Calculated properties

Formula & Space group & Case & measured & Functional & Remark & Top optical phonon [cm⁻¹] \\
\hline
Al4GaNAs4 & Imm2 & at 6 GPa & - & PET-OMAD-S (machine-learned potential) & without LO-TO splitting & 707 \\
chalcostibite CuSbS2 & Pnma & +2.4% biaxial strain in the (100) plane & CuSbS2 (chalcostibite, Pnma): highest zone-centre phonon = 335 cm⁻¹ (film, Raman) & PBEsol & without LO-TO splitting & 323 \\
Pt3Zr5 & P-4m2 & - & - & EAM (force field) & without LO-TO splitting & 301 \\
Al5CuRu4 & P4/mmm & - & - & PBEsol & without LO-TO splitting & 356 \\